Calculated properties

[PET-MAD-S 1.6 (machine-learned potential)] chalcopyrite ZnSnN2 in I-42d, +1% biaxial strain in the (001) plane: energy relative to the unstrained cell = 1.331 meV/atom, mean in-plane stress, positive in tension = 1.566 GPa
[r²SCAN] wurtzite InAs, +1% uniaxial strain along [11-20] (remark: without LO-TO splitting): highest zone-center phonon = 211 cm⁻¹; vs experimental value: InAs (P63mc): highest zone-centre phonon = 217.2 cm⁻¹ (nanostructure, 78 K, Raman scattering)
[r²SCAN] La6Te4SO in C2/m: density of states within about 0.4 eV of the Fermi level = 0.574 states/eV per atom, highest zone-centre vibration of the computed cell = 253.0 cm⁻¹, energy of mixing from La3Te2S and La3Te2O in the P-3m1 structure = 12.86 meV/atom
[r2SCAN+rVV10] W4Te5Se3 in Cm: volume = 23.9 Å³ per atom
[r²SCAN] AuCu in I4_1/amd: volume = 14.6 Å³ per atom; vs experimental value: AuCu (P4/mmm): volume = 14.39 Å³/atom (diffraction)
[GGA-PBEsol] Mo6N in P-31m (remark: without LO-TO splitting): highest zone-center phonon = 601 cm⁻¹
[r²SCAN] Y2O2Se in P-3m1, -3% uniaxial strain along [11-20]: energy relative to the unstrained cell = 8.069 meV/atom, uniaxial stress, positive in tension = -4.939 GPa
[r2SCAN+SOC] Sr2RhGa in R3m: formation energy = -0.52 eV per atom
[HSE] In3Al2AsSb4 in R3m: formation energy = -0.27 eV per atom
[vdW-DF-cx] BaSrSeSO8 in P3m1, -0.5% biaxial strain in the (10-10) plane: calculated band gap = 4.10 eV
[LDA] TiSnS4 in Cm: volume = 19.8 Å³ per atom
[r²SCAN] In6BiSbTe4 in C2/m: calculated band gap = 0.00 eV